At the EAM (force field) level, ZrNiCu4 in F-43m shows a mean atomic volume of 12.7 Å³/atom.
At the r2SCAN level, ordered Hg0.2Cd0.8Se0.2Te0.8 in R3m, #160 shows a density of 6.060 g/cm3, an avg. NN distance rNN of 2.783 angstrom, a unit-cell parameter a of 4.583 angstrom, a length of lattice vector c of 56.02 angstrom and an avg. NN distance at the Hg site (4 neighbors) of 2.829 angstrom.
At the SCAN+rVV10 level, monoclinic As2Te3 (uniaxial strain ε = -3% along [001]) shows an E(ε) − E(0) of 3.184 meV per atom and a uniaxial stress σ (positive in tension) of -1.159 GPa.
At the SCAN level, In3B3As4Sb2 in P3m1, #156 (remark: doubtful: it includes the strain energy of another functional's geometry) shows a formation energy of 0.29 eV/atom.
According to HSE06, InAl5As3P3 in P3m1, #156 has a calculated band gap of 1.28 eV.
According to PBEsol, CoAl in P213, #198 (remark: without LO-TO splitting) has an ω_max(Γ) of 418 1/cm.
At the HSE06 level, RbCdP in P63/mmc, #194 shows a mean atomic volume of 30.4 Å³/atom.
At the HISS level, Ni3InSn2 in P6/mmm, #191 (remark: doubtful) shows a density of states within about 0.2 eV of the Fermi energy of 0.200 states/eV per atom.
According to HSE06, ordered Ba0.25Sr0.75O in Pm-3m, #221 (-1% isotropic strain within the (001) plane) has a calculated smallest valence-to-conduction band gap at the same k-point of 3.812 eV, an E(ε) − E(0) of 2.092 meV per atom and an average in-plane stress (tensile positive) of -1.888 GPa.
At the LDA level, In4P3Te in Pm-3m, #221 shows a bulk modulus B of 78 GPa.
At the HSE12s level, LaCl in C2/m, #12 shows a calculated band gap of 0.00 eV.
At the PET-OMAD-S (machine-learned potential) level, ScAgO2 in P63/mmc, #194 (+1% isotropic strain within the (0001) plane) shows an E(ε) − E(0) of 1.907 meV per atom and an average in-plane stress (tensile positive) of 2.217 GPa.
At the PBEsol level, Au2AgCoIn2 in C2, #5 (remark: not the ground state; without LO-TO splitting) shows an ω_max(Γ) of 229 1/cm.
At the r2SCAN level, Ca4GeS5 in I4, #79 shows a harmonic mean of the directional hole effective masses of 0.795 m_0.
According to SevenNet-0 (machine-learned potential), MgYIr2In2 in P-3m1, #164 (remark: doubtful: it relaxed to a cell whose proportions differ from the given one's by over 8%) has a lowest zone-center optical phonon frequency (negative if imaginary) of 49.82 1/cm.
According to PET-OMat-S (machine-learned potential), MoPd6Al in P4/mmm, #123 has a C44 of 88.90 GPa, a VRH Poisson's ratio of 0.307, a polycrystalline longitudinal elastic wave velocity vl of 5.042 km s⁻¹, a polycrystalline shear wave velocity of 2.659 km s⁻¹ and a Debye temperature from elastic constants of 358.9 K.
At the PBEsol level, Sc4S7O in Cm, #8 shows an electron effective mass m* of 0.52 m_0.
According to SevenNet-0 (machine-learned potential), In5NP4 in R3m (+3% uniaxial strain along [0001]) has a mean atomic volume of 24.4 Å³/atom.
At the PBEsol level, Fe3Rh4Ge in P4/mmm, #123 (at 8 GPa) (remark: without LO-TO splitting) shows an ω_max(Γ) of 286 1/cm.
At the PBEsol level, Ba2ScAgO4 in P4/mmm shows an electron effective mass m* of 1.66 m_0.
Experimentally, PbO2 (P42/mnm) at ambient pressure has a highest zone-centre phonon of 653 cm⁻¹ (Raman). According to PBEsol, PbO2 in Pnnm (at 4.5 GPa) (remark: without LO-TO splitting) has an ω_max(Γ) of 641 1/cm.
At the HSE06 level, Ga3B4P7 in I-4m2 (-2% biaxial strain in the (100) plane) shows a calculated band gap of 0.69 eV.
According to r²SCAN+D3(BJ), ordered ZnSnP0.5As1.5 in C2, #5 has an electron effective mass m* of 0.05 m_0.
As measured, AuSO4 (Pbca) has a volume of 14.71 Å³/atom (diffraction). At the r²SCAN+D4 level, AuSO4 in I-4 shows a mean atomic volume of 13.0 Å³/atom.